DFT results

formula, space group, case, functional, average volume per atom [A^3/atom], experimental value
WMo3N4, C2/m, -1.5% uniaxial strain along [010], r2SCAN, 10.0, -
wurtzite CdTe, P63mc, -, rVV10, 36.6, CdTe (F-43m): volume 34.01 Å³/atom (diffraction)
antifluorite Na2S, Fm-3m, -, PET-OMat-S (machine-learned potential), 23.6, volume 23.39 Å³/atom (diffraction)
monoclinic Ti₂SiGe, #12, -, PET-MAD-S 1.6 (machine-learned potential), 15.2, -
PbSnCSe, R3m, -, rev-vdW-DF2, 25.9, -
Au2BrCl, I41md, -, SevenNet-0+D3(BJ) (machine-learned potential), 26.7, -
monoclinic Sb₄N₃F₃, #12, -, PET-MAD-S 1.6 (machine-learned potential), 15.6, -
ZnCr2Se4, Fd-3m, -, SCAN, 20.7, -